Computed values

Task: estimate the LDA (VWN) result for Fe2Mn [P-3m1] (remark: not the ground state).
Answer: DOS near EF (about ±0.2 eV) 1.637 states/eV per atom, mean Fermi velocity ⟨vF⟩ 2.937 10⁵ m/s and largest local spin magnetic moment μ_spin 0.000 Bohr magnetons

Task: estimate the PBE result for TiSeN2S [I-4m2].
Answer: V/N 14.8 Å^3/atom

Task: estimate the r2SCAN result for zinc-blende gallium antimonide (remark: without LO-TO splitting).
Answer: highest optical phonon frequency at Γ 224 cm⁻¹
Measurements on it find a highest zone-centre phonon of 225.6 cm⁻¹ (zinc blende, Raman scattering).

Q: What does PBEsol give for a nanosheet of WS2 (tungsten disulfide)?
A: The average distance from each atom to its closest neighbor is 2.407 Å, the z_max − z_min of the atomic positions is 3.481 Å, the unit cell dimension a is 3.151 Å, the b is 5.656 Å and the average S-site bond length (3 nearest neighbors) is 2.431 Å.

Q: What does MACE-MPA-0 (machine-learned potential) give for BaWO4 (barium tungstate) [I4_1/amd]?
A: The V/N is 20.2 Å^3/atom.

Task: estimate the PBE result for MnFe2Pt [Pmm2] (uniaxial [010] strain of -1.5%).
Answer: largest Fe–ligand distance in the first coordination shell 3.167 Å and average transverse strain 0.645 %

Task: estimate the PBEsol result for Ca3SiSe [Imma].
Answer: calculated direct gap Eg,dir 0.421 eV

Q: What does PBEsol give for K3Bi2 [C2/c]?
A: The V/N is 39.8 Å^3/atom.

Q: What does PBE give for Pb2ZrTiO6 [R3m]?
A: The V/N is 13.9 Å^3/atom.

Q: What does PET-MAD-S 1.6 (machine-learned potential) give for ordered Ta0.5Nb0.5N [Pmm2] (Pmm2-ordered, unlike-pair fraction 17%)?
A: The heat of formation is -1.36 eV per atom.

Task: estimate the PBE result for a sheet of HfVS4.
Answer: total magnetic moment per atom 0.00 μB per atom

Task: estimate the GW (G0W0 from PBE) result for NaNbO3 [R3m] (-1.5% biaxial strain in the (0001) plane).
Answer: calculated direct gap Eg,dir 4.816 eV
Experimentally, unstrained NaNbO3 (Pbcm) has a smallest direct gap of 4.45 eV (295 K, spectroscopic ellipsometry).

Q: What does optB86b-vdW give for Fe3Co2Ni [P-3m1]?
A: The DOS near EF (about ±0.2 eV) is 1.220 states/eV per atom, the degree of spin polarisation around EF is -77.63 % and the largest local spin magnetic moment μ_spin is 2.638 Bohr magnetons.

Q: What does LDA give for VMn2Al [P4/mmm] (remark: doubtful: the average over energy may be far from the value at the Fermi level itself, and can even change the other way)?
A: The degree of spin polarisation around EF is -62.67 %.

Q: What does HSE06@PBE give for Si3CO8 [C2/m] (P = 12 GPa)?
A: The calculated direct gap Eg,dir is 5.050 eV.

Q: What does PBE give for LaPdAl3 [I4mm]?
A: The bulk modulus B0 is 85 GPa.